{"formula": "Hf3S5Se", "sg": "P3m1, trigonal", "case": "arsenic substitutional on sulfur (site 1 of 5), site fraction 1/20", "xc": "r²SCAN+D3(BJ)", "substitution energy [eV]": 3.0}
{"formula": "NaK3Se2O6", "sg": "P-3, trigonal", "xc": "SevenNet-l3i5 (machine-learned potential)", "bulk modulus B [GPa]": 28}
{"formula": "MoVTe4", "sg": "Pmma", "xc": "rev-vdW-DF2", "cell volume per atom [Å³/atom]": 25}
{"formula": "GeSiO4", "sg": "Cmmm, orthorhombic", "case": "(100) surface plane, film 6.1 angstroms in thickness", "xc": "PBE", "mean NN distance [Å]": 1.755, "separation of the film's two opposite outermost atomic planes [Å]": 5.848, "smallest interatomic separation [Å]": 1.672}
{"formula": "InAgRb2Br6", "sg": "Fm-3m, cubic", "xc": "PBE", "cell volume per atom [Å³/atom]": 35}
{"formula": "Na2CsBO3", "case": "slab model of the (100) surface, about 9 Å thick, with sulfur in place of the outermost oxygen", "xc": "PBE0@PBE", "EA [eV]": 1.2}
{"formula": "AlZnV2", "sg": "P4/mmm, tetragonal", "case": "(110) surface plane, film 5.5 angstroms in thickness", "xc": "CHGNet 0.3.0 (machine-learned potential)", "surface energy per unit area [J/m2]": 1.3}
{"formula": "AlNiCoTi", "sg": "P4mm, tetragonal", "case": "(110) surface plane, film 4.1 angstroms in thickness", "xc": "r2SCAN", "WF [eV]": 4.6}
{"formula": "Nb2N", "sg": "P-3m1", "case": "Ti substituting for Nb, 1 in 18", "xc": "PBE", "mean density of states in a window of roughly ±0.4 eV centred on EF [states/eV per atom]": 0.456}
{"formula": "PdPtGe2", "sg": "Pmn2_1, orthorhombic", "case": "(100) surface plane, film 5.5 angstroms in thickness", "xc": "r2SCAN", "WF [eV]": 4.6}
{"formula": "cubic AlN", "sg": "F-43m, cubic", "case": "(110) surface plane, film 20.1 angstroms in thickness", "xc": "MEAM (force field)", "surface energy per unit area [J/m2]": 1.8}
{"formula": "Fe3Mn2", "sg": "C2/m, monoclinic", "xc": "PBEsol", "formation enthalpy [eV/atom]": 0.1}
{"formula": "HgCs2Cl4", "sg": "P2_1, monoclinic", "xc": "vdW-DF-cx", "calculated electronic band gap [eV]": 3.0}
{"formula": "Ca2F3Cl", "sg": "R3m, rhombohedral", "case": "(11-20) surface plane, film 7.8 angstroms in thickness", "xc": "WC", "valence band maximum below the vacuum level [eV]": 6.3}
{"formula": "Bi3SbTe6", "case": "free-standing 2D crystal", "xc": "PBE", "a [Å]": 4.397, "lattice parameter b [Å]": 7.623, "distance between the outermost atomic planes [Å]": 7.554}
{"formula": "Ga3AlP3As", "sg": "Amm2", "case": "Pb substituting for Al, 1 in 4", "xc": "PET-OMAD-S (machine-learned potential)", "substitution energy [eV]": 2.0}
{"formula": "CoRuSi2", "sg": "P2_1, monoclinic", "case": "(001) surface plane, film 13.7 angstroms in thickness", "xc": "r2SCAN", "net magnetization [μB per atom]": 0.2}
{"formula": "TiSiO4", "sg": "F-43m, cubic", "case": "fluorine substitutional on oxygen, x_F = 6.25%", "xc": "PBEsol", "a [Å]": 7.956, "average distance from the impurity site to the 2 nearest atoms [Å]": 1.851, "change in cell volume per atom [%]": 1.833}
{"formula": "WTaN2", "sg": "Imm2, orthorhombic", "xc": "PBE", "a [Å]": 2.918, "lattice parameter b [Å]": 11.55, "lattice constant c [Å]": 5.037, "density [g/cc]": 15.37, "mean NN distance [Å]": 2.214, "smallest interatomic separation [Å]": 2.214}
{"formula": "1T-TaSe2", "sg": "P-3m1, trigonal", "case": "phosphorus substitutional on selenium, 5.56% P doping, -3% biaxial strain in the (0001) plane", "xc": "PBE+D3(BJ)", "a [Å]": 3.337, "lattice constant c [Å]": 6.209, "average distance from the impurity site to the 3 nearest atoms [Å]": 2.460, "change in cell volume per atom [%]": -0.634}
{"formula": "HgPt2Se3", "sg": "P-3m1, trigonal", "xc": "PBE", "mean density of states in a window of roughly ±0.4 eV centred on EF [states/eV per atom]": 0.198}
{"formula": "NiCoSi2", "sg": "P2_1, monoclinic", "case": "neutral nickel on the cobalt site, supercell of 32 atoms", "xc": "PBE", "average nearest-neighbor outward relaxation at the defect site [Å]": 0.006, "maximum atomic displacement in the host lattice [Å]": 0.038}
{"formula": "Pt2GeSi", "sg": "P2_1/m, monoclinic", "case": "arsenic substitutional on silicon, site fraction 1/8", "xc": "PBEsol", "a [Å]": 5.682, "lattice parameter b [Å]": 3.667, "lattice constant c [Å]": 6.031, "average distance from the impurity site to the 8 nearest atoms [Å]": 2.698, "change in cell volume per atom [%]": 0.986}
{"formula": "Si", "xc": "PBE", "cell volume per atom [Å³/atom]": 20, "experiment": "volume 20.02 Å³/atom (diffraction)"}